Formula; Space group; Case; Functional; Remark; Result; lab value
trigonal SiSSe; #156; nanosheet, layer count 1; DFT (LDA); -; mean electron effective mass 0.24 m_e; -
WMoO6; Pm; -; rVV10; without LO-TO splitting; highest zone-center phonon frequency 1001 cm-1; -
HfZrO4; Pmmn; (010) surface, 7.1 Å film; HSE06@PBE; -; theoretical band gap 5.41 eV; -
HgZnSiSe4; I-4; Ge substituting for Si, 1 in 5; DFT (PBEsol); -; "theoretical widest gap near the Fermi level 0.948 eV; theoretical gap between filled and empty levels 0.948 eV"; -
ScAlPAs; Pmn21; (100) surface, 8.2 Å film; HSEsol; doubtful: the cells may differ in a second way, such as a distortion that only some of them made, so their differences needn't come from the stated change; theoretical band gap 1.26 eV; -
orthorhombic BaSrCuO3; #44; (010)-oriented surface, thickness t = 4.0 Å; DFT (PBE); -; density of states within about 0.2 eV of the Fermi level 0.794 states/eV per atom; -
HfSn2S5Se; P3m1; neutral Sn interstitial, 36-atom cell, from the pure elements; r²SCAN+rVV10; doubtful: it includes the strain energy of another functional's geometry; formation energy 0.72 eV; -
rock-salt ZrN; -; -; DFT (r2SCAN); -; volume 12.1 Å³/atom; volume 11.99 Å³/atom (diffraction)
tetragonal RhCuAl4; #97; (100)-oriented surface, thickness t = 9.0 Å; DFT (PBEsol); -; "mean distance to the nearest neighbour 2.477 Å; distance between the film's outermost nuclei 7.568 Å; shortest distance between two atoms 2.440 Å"; -
rock-salt LiCl; #225; selenium replacing chlorine (SeCl), 1 in every 27 substituted; DFT (r2SCAN); -; "net spin moment of the cell 1 μB; largest spin moment on one atom 0.460 μB"; -
monoclinic ordered In0.75Ga0.25Te0.5Se0.5; #8; nanosheet, 2L; PBE+D3(BJ); doubtful; ionization energy 5.17 eV; -
tetragonal LaC2; #139; barium replacing lanthanum (BaLa), 1 in every 8 substituted; PET-MAD-S 1.6 (machine-learned potential); -; substitution energy 1.17 eV; -
TaW6; C2/m; -; EAM (force field); -; lowest optical phonon at the zone centre (negative if imaginary) 111.5 cm⁻¹; -
monoclinic ScTaS6; #6; neutral scandium-site vacancy (VSc), 32-site supercell, all Δμ = 0 relative to the elemental phases; r²SCAN+D3(BJ); -; formation energy 7.17 eV; -
K; Im-3m; (110) surface, 18.7 Å film; DFT (PBEsol); doubtful: it includes the strain energy of another functional's geometry; surface energy 0.12 J/m2; K (bcc, Im-3m): mean surface energy 0.149 J/m²
rhombohedral TiSSe; #160; nanosheet, 3L; PW91; doubtful: the smearing may have much effect on the result; theoretical smallest direct gap 0.708 eV; -
triclinic HfNbTi2O8; #1; neutral niobium-on-titanium antisite (NbTi) (site 1 of 2), 36-site supercell, all Δμ = 0 relative to the elemental phases; MACE-MPA-0 (machine-learned potential); -; formation energy 2.29 eV; -
In2Ga3As5; R3m; (11-20) surface, 4.1 Å film; DFT (PBEsol); -; ionization energy 5.21 eV; -
tetragonal Cu2As; #129; neutral copper self-interstitial (Cu(i)), 24 atoms/cell; r²SCAN+rVV10; -; density of states within about 0.4 eV of the Fermi level 0.291 states/eV per atom; -
cubic AlRe3; #225; -; WC; -; density of states within about 0.4 eV of the Fermi level 0.696 states/eV per atom; -
trigonal WSSe; #164; nanosheet, 2L; DFT (r2SCAN); -; hole mass (harmonic mean over directions) 1.184 m_e; -
orthorhombic Sr5CdO6; #47; -; DFT (PBEsol); -; "lattice constant a 3.582 Å; lattice constant b 5.085 Å; lattice constant c 10.68 Å"; -
monoclinic PbSnO2; #11; nanosheet, layer count 1; rev-vdW-DF2; -; "mean distance to the nearest neighbour 2.219 Å; height between the outermost atoms 2.486 Å; lattice constant a 4.111 Å; lattice constant b 7.360 Å"; -
orthorhombic NbWO4; #65; -; PET-OMAD-S (machine-learned potential); -; lowest optical phonon at the zone centre (negative if imaginary) 127.7 cm⁻¹; -